According to DFT-PBE, Ni [Fm-3m] has an elastic stiffness c12 of 156.7 GPa, an elastic stiffness c44 of 129.5 GPa, a maximum local spin moment of 0.669 Bohr magnetons, a VRH Poisson's ratio of 0.292, a polycrystalline longitudinal sound velocity of 5.999 km s⁻¹ and a transverse elastic wave velocity in the polycrystal of 3.250 km s⁻¹. When it is measured, the C12 is 147.3 GPa (single crystal, 293 K, adiabatic), the C44 is 124.7 GPa (single crystal, 293 K, adiabatic), the ordered moment is 0.62 μB (for Ni, neutron scattering), the Poisson's ratio is 0.31 (293 K), the longitudinal speed of sound is 5.81 km/s (298 K) and the transverse speed of sound is 2990 m/s (polycrystal, unmagnetized).